Simulation summary

PBEsol gives Sr3MgO4 (Pm-3m, no. 221) a bulk modulus of 101 GPa.

Measurements on YZn (Pm-3m) find a bulk modulus of 64.2 GPa (single crystal, from single-crystal elastic constants). PET-OMAD-S (machine-learned potential) predicts that B2 YZn has a bulk modulus of 59 GPa.

In experiments on TlBiS2 (R-3m), the bulk modulus is 37.6 GPa. PET-OMAD-S (machine-learned potential) gives TlBiS2 (R-3m) a bulk modulus of 43 GPa.

PET-MAD-S 1.6 (machine-learned potential) predicts that ZrWN (P4/nmm, no. 129) has a bulk modulus of 178 GPa.

As measured, LaP (Fm-3m) has a bulk modulus of 67 GPa. PBE gives rock-salt LaP a bulk modulus of 72 GPa.

PBEsol predicts that ordered Cd0.25Hg0.75Te (P-43m, no. 215) has a bulk modulus of 42 GPa.

SevenNet-0 (machine-learned potential) predicts that AgCuAl2 (P3m1) has a bulk modulus of 109 GPa.

PBEsol gives SnIn2 (Fm-3m, no. 225) a bulk modulus of 40 GPa.

Experiment gives HfB2 (P6/mmm) a bulk modulus of 210 GPa (298 K, derived from measured Young's and shear moduli; common value for TiB2, ZrB2 and HfB2). PBE predicts that AlB2-type HfB2 (P6/mmm, no. 191) has a bulk modulus of 253 GPa.

PET-OMAD-S (machine-learned potential) predicts that elpasolite Cs2NaScF6 has a bulk modulus of 38 GPa.

As measured, unstrained ZnO (P63mc) has a bulk modulus of 143 GPa. PBEsol gives zinc-blende ZnO (-1% biaxial strain in the (111) plane) a bulk modulus of 154 GPa.

Experiment gives AlSb (F-43m) a bulk modulus of 59 GPa (zincblende). PBEsol predicts that AlSb has a bulk modulus of 54 GPa.

PBEsol predicts that ordered Cs0.5Li0.5F (P4/mmm, no. 123) has a bulk modulus of 31 GPa.

PBEsol gives Co2ZrSi2 (Fmmm, no. 69) a bulk modulus of 200 GPa.

Experimentally, CoAl (CsCl type, Pm-3m) at ambient pressure has a bulk modulus of 162 GPa. PET-OMAD-S (machine-learned potential) gives β-CoAl (at 9 GPa) a bulk modulus of 220 GPa.

PBEsol gives Al2NP (Pmc2_1, no. 26) a bulk modulus of 128 GPa.

PBEsol gives HfSiC2 (P3m1, no. 156) a bulk modulus of 173 GPa.

MACE-MPA-0 (machine-learned potential) gives TiRhCoAl (P4mm, no. 99) a bulk modulus of 190 GPa.

PET-OMat-S (machine-learned potential) gives NiCu2Al (F-43m) a bulk modulus of 150 GPa.

PBEsol predicts that antifluorite Na2Se (at 1 GPa) has a bulk modulus of 30 GPa.

PET-OMAD-S (machine-learned potential) gives ordered Si0.5Ge0.5O2 (I4_1md, no. 109) a bulk modulus of 253 GPa.

PBEsol gives AgMgPdSn (F-43m, no. 216) a bulk modulus of 102 GPa.

EAM (force field) predicts that TiAgAl (I4mm, no. 107) (remark: doubtful: it relaxed to a cell whose proportions differ from the given one's by over 8%) has a bulk modulus of 85 GPa.

PBEsol predicts that beta-Lu2Si2O7 has a bulk modulus of 154 GPa.

Experimentally, MgO (Fm-3m) has a bulk modulus of 160 GPa (periclase, single crystal, 298 K, adiabatic). PBEsol predicts that MgO has a bulk modulus of 161 GPa.

In experiments on C (diamond, Fd-3m) at ambient pressure, the bulk modulus is 443 GPa (polycrystal, CVD diamond). PET-OMAD-S (machine-learned potential) predicts that C (Fd-3m, no. 227) (at 4 GPa) has a bulk modulus of 440 GPa.

PBEsol gives ordered ScSe0.5S0.5 (P4/mmm, no. 123) a bulk modulus of 100 GPa.

PBEsol predicts that OsAl (Pm-3m) has a bulk modulus of 256 GPa.

PBEsol predicts that pyrite-type PtSb2 has a bulk modulus of 121 GPa.

Measurements on CaS (oldhamite, Fm-3m) find a bulk modulus of 56.7 GPa (XRD under pressure). PBEsol predicts that rock-salt CaS (+0.75% biaxial strain in the (001) plane) has a bulk modulus of 59 GPa.

PBEsol gives ScAlN2 (R-3m) a bulk modulus of 233 GPa.

In experiments on ZrB2 (P6/mmm) at ambient pressure, the bulk modulus is 218 GPa. PBEsol predicts that AlB2-type ZrB2 (at 7.5 GPa) has a bulk modulus of 280 GPa.